Simulation summary

MACE-MPA-0 (machine-learned potential) predicts that a (110)-oriented RhCo₃ surface in P4/mmm, #123 (d_slab = 7.2 Å) has an E_surf of 2.36 J/m^2.

r²SCAN gives tantalum at the hafnium position (Ta_Hf) in K₂PbHfSe₄ in P2/m, #10 (1/4 substitution) a net spin magnetization integrated over the cell of 1 Bohr magnetons and a maximum atom-resolved spin moment of 0.626 Bohr magnetons.

r²SCAN gives ordered PdPtSi₀.₂₅Ge₀.₇₅ in I4mm, #107 a formation enthalpy of -0.51 eV/atom.

r²SCAN predicts that arsenic at the antimony position (As_Sb) (next to 4 Ga) in ordered Ga₀.₇₅Al₀.₂₅Sb in Amm2, #38 (1/16 substitution) has an energy of substitution of -0.24 eV.

PBEsol gives ordered Mn₃Ge₀.₅Sn₀.₅ in Pm-3, #200 a D(E) averaged from about 0.4 eV below to about 0.4 eV above E_F of 1.470 states/eV per atom, a degree of spin polarisation around E_F of 38.72 % and a maximum atom-resolved spin moment of 1.040 Bohr magnetons.

HSE06 predicts that I substituting for Te (site 3 of 3) in Cd4ZnSe2Te3 in C2 (1 in 9) (remark: doubtful: it includes the strain energy of another functional's geometry) has an energy of substitution of 1.18 eV.

PBEsol predicts that a neutral germanium monovacancy (V_Ge) in Co₃GaGe₂ in P6/mmm, #191 (36 atoms per supercell) has a D(E) averaged from about 0.4 eV below to about 0.4 eV above E_F of 0.928 states/eV per atom, a degree of spin polarisation around E_F of -35.36 % and a maximum atom-resolved spin moment of 0.681 Bohr magnetons.

Measurements on undoped MnGa2Se4 (defective chalcopyrite, I-4) find a band gap of 2.67 eV (single crystal, 0 K, temperature-dependent optical absorption). LAK gives germanium at the gallium position (Ge_Ga) (site 2 of 2) in defect chalcopyrite manganese selenogallate (dopant: Ge, 25%) a calculated maximum gap around the Fermi energy of 0.323 eV and a calculated E_LUMO − E_HOMO of 0.000 eV.